| Crystal | Space group | Case | experimental value | Theory | Remark | Result |
|---|---|---|---|---|---|---|
| BaSrTi$_{2}$O$_{6}$ | P4/mmm | -0.75% uniaxial strain along [001] | Ba0.5Sr0.5TiO3 (alloy, Pm-3m): optical gap 3.96 eV (film) | DFT (PBEsol) | - | calculated band gap 1.74 eV |
| Pt4AlTlP3I3 | P3m1 | - | - | DFT (PBEsol) | - | volume 21.4 Å³/atom |
| rock-salt PbSe | - | - | volume 28.67 Å³/atom (298 K, diffraction) | MS2 | - | volume 28.7 Å³/atom |
| AlPO$_{4}$ | P2$_{1}$ | -1.5% biaxial strain in the (010) plane | - | DFT (PBE) | - | energy relative to the unstrained cell 1.412 meV/atom; mean in-plane stress, positive in tension -0.809 GPa |
| ScTaO$_{4}$ | Pc | - | - | DFT-LDA | doubtful: it includes the strain energy of another functional's geometry | energy of formation -3.59 eV/atom |
| CuZn$_{5}$O$_{6}$ | P3m1 | - | - | SevenNet-l3i5 (machine-learned potential) | - | elastic constant C44 24.50 GPa |
| ordered AlP$_{0.5}$As$_{0.5}$ | P2$_{1}$3 | - | - | DFT (PBE) | - | lowest optical phonon at the zone centre (negative if imaginary) 92.75 cm⁻¹; birefringence (extraordinary less ordinary index) 0.000 |
| LaLi$_{2}$InO$_{4}$ | C2/m | at 10 GPa | - | HSE06@PBE | - | calculated smallest direct gap 4.594 eV |
| AuTa | P4/mmm | - | - | CHGNet 0.3.0 (machine-learned potential) | - | volume 17.7 Å³/atom |
| PtAgCuAl | Pmmm | - | - | WC | - | volume 14.3 Å³/atom |
| RbOH | Cmcm | +3% shear strain between [010] and [001] | - | HSE06@PBE | - | calculated smallest direct gap 4.982 eV |
| RhMg | Pm$\bar{3}$m | on the lattice of RhAl | - | SCAN | doubtful | mean Fermi velocity 8.290 10⁵ m/s |
| La3YO6 | P3m1 | - | - | DFT (PBEsol) | doubtful | hole mass (harmonic mean over directions) 1.256 m_e |
| TaW$_{3}$ | Cmmm | - | - | DFT (PBEsol) | - | lowest optical phonon at the zone centre (negative if imaginary) 96.08 cm⁻¹ |
| In$_{6}$NI$_{3}$ | Fm$\bar{3}$m | - | - | LAK | doubtful: it includes the strain energy of another functional's geometry | energy of formation 0.03 eV/atom |
| Hf$_{4}$AuCuAl$_{6}$ | C2/m | - | - | DFT (PBEsol) | - | mean distance from the Cu site to its 6 nearest neighbours 2.557 Å |
| zinc-blende GaSb | - | +1.6% biaxial strain in the (110) plane | - | revPBE | - | energy relative to the unstrained cell 3.834 meV/atom |
| ordered W$_{0.5}$Mo$_{0.5}$O$_{3}$ | - | sheet, -1.2% uniaxial strain along a shortest lattice vector | - | r2SCAN meta-GGA | doubtful | electron affinity 6.91 eV |
| NbW$_{2}$MoSe$_{8}$ | P$\bar{6}$m2 | -4.5% biaxial strain in the (0001) plane, other dimensions held | - | PBE+D3(BJ) | - | density of states within about 0.4 eV of the Fermi level 0.265 states/eV per atom; energy relative to the unstrained cell 63.21 meV/atom; mean in-plane stress, positive in tension -11.91 GPa |
| PtSSe | C2/m | -1% uniaxial strain along [001] | - | PBE+D3(BJ) | - | energy relative to the unstrained cell 0.818 meV/atom; uniaxial stress, positive in tension -1.431 GPa |
| SnGe$_{2}$SeTe$_{2}$ | P3m1 | +1.5% biaxial strain in the (0001) plane | - | PET-OMAD-S (machine-learned potential) | - | energy relative to the unstrained cell 2.350 meV/atom; mean in-plane stress, positive in tension 0.967 GPa |
| lithium niobate-type MgTiO$_{3}$ | - | - | MgTiO3 (R-3): Debye temperature 687 K (from elastic constants, from the density and sound velocities measured by Liebermann); MgTiO3 (ilmenite structure, R-3): longitudinal speed of sound 8.38 km/s (polycrystal), transverse speed of sound 4.49 km/s (polycrystal) | rigid-ion Morse (force field) | - | elastic constant C44 98.02 GPa; Poisson's ratio (Hill average) 0.274; longitudinal speed of sound in a polycrystal 9.267 km/s; transverse speed of sound in a polycrystal 5.171 km/s; elastic Debye temperature 788.2 K |
| Fe4Co2PtNi | C2/m | +2% biaxial strain in the (001) plane, other dimensions held | - | DFT (PBE) | - | net moment 1.87 μB/atom |
| VTi$_{3}$Si$_{2}$Ge$_{2}$ | Pm | on the lattice of HfTi3Si2Ge2 | - | DFT (PBEsol) | - | density of states within about 0.2 eV of the Fermi level 0.577 states/eV per atom |
| ZnSbAsO | P4/nmm | at 3 GPa | - | DFT-LDA | - | volume 16.0 Å³/atom |
| Li$_{2}$W$_{2}$O$_{7}$ | P$\bar{1}$ | -1% biaxial strain in the (001) plane | - | optB88-vdW | - | energy relative to the unstrained cell 0.880 meV/atom; mean in-plane stress, positive in tension -1.076 GPa |
| W3Ta5 | P2/m | - | - | r2SCAN meta-GGA | - | density 17.58 g/cm³; mean distance to the nearest neighbour 2.759 Å; lattice constant a 5.412 Å; lattice constant b 4.576 Å; lattice constant c 5.640 Å; β of the conventional cell 100.1 ° |
| BaNb3O6 | R3m | -0.5% uniaxial strain along [0001] | - | PET-OMat-S (machine-learned potential) | - | energy relative to the unstrained cell 0.256 meV/atom; uniaxial stress, positive in tension -1.065 GPa |
| ordered In$_{0.25}$Ga$_{0.75}$Se | P3m1 | - | - | PBE0@PBE | - | calculated band gap 1.97 eV |
| MnNiF$_{4}$ | Cmmm | -2.4% uniaxial strain along [100], other dimensions held | - | DFT (PBEsol) | - | calculated band gap 0.57 eV |
| Fe$_{3}$Ge | Pm$\bar{3}$m | - | ordered moment 2.2 μB (for Fe, magnetization and Mossbauer spectroscopy) | DFT (PBEsol) | - | density of states within about 0.2 eV of the Fermi level 0.751 states/eV per atom; mean Fermi velocity 2.438 10⁵ m/s; spin polarisation near the Fermi level -62.52 %; largest spin moment on one atom 2.100 μB |
| CdMgSSe | P3m1 | +1.5% uniaxial strain along [1-100], other dimensions held | - | PBE+D4 | - | calculated smallest direct gap 1.153 eV |